Computed values

Au2PbPSb (Amm2)
functional: PBE
remark: doubtful: it includes the strain energy of another functional's geometry
formation energy from the elements: 0.06 eV per atom

InScN2 (P-4m2), -1% biaxial strain in the (001) plane
functional: PBE0
calculated direct band gap: 3.691 eV

S2Zr, 2D form, -1.5% uniaxial strain along the shortest lattice vector
functional: r²SCAN
E_strain: 2.347 meV/atom
σ2D (uniaxial, tensile positive): -1.241 N/m

Bi2Te2Se, sheet, +1.6% biaxial strain in its plane
functional: MACE-MPA-0 (machine-learned potential)
remark: without LO-TO splitting
highest-frequency Γ mode without LO–TO splitting: 184 cm⁻¹

AlGaNSb (R3m)
functional: PBE
density of states N(E) averaged over approximately EF ± 0.2 eV: 0.256 states/eV per atom

NZr (P63/mmc), biaxially strained by -3% in the (0001) plane
functional: PBEsol
density of states N(E) averaged over approximately EF ± 0.2 eV: 0.293 states/eV per atom
E_strain: 40.65 meV/atom
average in-plane normal stress (+ tensile, − compressive): -18.67 GPa

CuO2Sn (P4mm)
functional: LDA
remark: without LO-TO splitting
highest-frequency Γ mode without LO–TO splitting: 573 cm⁻¹

Ga4SSeTe2, 2D form, +1% uniaxial strain along the shortest lattice vector
functional: PBE
remark: doubtful
conduction band minimum below the vacuum level: 4.06 eV

AlInO3 (R3c), biaxially strained by +0.8% in the (0001) plane
functional: PET-OMAD-S (machine-learned potential)
average volume per atom: 10.3 Å³ per atom

AsMgNa (P4/nmm), (001)-plane biaxial strain: +2.4%, cell clamped out of plane
functional: PBE
E_strain: 5.823 meV/atom
average in-plane normal stress (+ tensile, − compressive): 1.741 GPa

cubic perovskite AgNbO3
functional: PBEsol
average volume per atom: 12.3 Å³ per atom
expt.: AgNbO3 (Pbcm): volume = 12.15 Å³/atom (292 K, diffraction)

rosiaite-type CaO6Sb2, biaxially strained by +2.4% in the (10-10) plane
functional: PBEsol
average volume per atom: 13.9 Å³ per atom
expt.: unstrained CaO6Sb2 (P-31m): volume = 13.27 Å³/atom (294 K, diffraction)

HfN3Zr2 (P-3m1), biaxially strained by +1% in the (0001) plane
functional: PBE
calculated band-gap energy: 0.00 eV

PdTe2 (P-3m1), at 6 GPa
functional: BLYP
lowest q = 0 optical phonon frequency ν_opt (minus sign if imaginary): 61.51 cm⁻¹

HO2Ta (P4/mmm)
functional: r²SCAN
density: 6.317 g/cm³
average nearest-neighbour interatomic distance: 1.909 Å
unit-cell parameter a: 3.860 Å
cell length c: 3.775 Å
avg. NN distance at the H site (2 neighbors): 1.888 Å

Ge2Si2TaTi3 (Pmmm)
functional: PBE
density of states N(E) averaged over approximately EF ± 0.2 eV: 0.620 states/eV per atom